Simulation summary

| Compound | Symmetry | Case | Method | Calculated energy gap [eV] | expt. |
|---|---|---|---|---|---|
| K2NiF4-type barium orthoplumbate | - | - | GW (G₀W₀@PBE) | 1.89 | band gap 1.45 eV (powder, diffuse reflectance) |
| hexagonal Zr-Zn compound ZrZn3 | P6_3/mmc | - | AM05 | 0.00 | - |
| quartz (silicon(IV) oxide) | P3_221 | (0001) in-plane biaxial strain of -0.5% | HSE06@PBE | 7.56 | unstrained SiO2 (quartz, P3121): band gap 9.0 eV (approximate) |
| hafnium zirconium selenide HfZrSe4 | - | freestanding sheet | PBEsol | 0.34 | - |
| orthorhombic platinum copper germanide PtCuGe2 | Pnnm | - | PW91 | 0.00 | - |
| trigonal chromium molybdenum nitride CrMoN2 | P-3m1 | uniaxially strained by +1.5% along [1-100] | PBE | 0.00 | - |
| Ca2ZnO2Cl2 | I4/mmm | at 5 GPa | r²SCAN | 2.42 | - |
| monoclinic YScSi2O7 | C2 | (010) in-plane biaxial strain of +1% | PBE0 | 7.51 | - |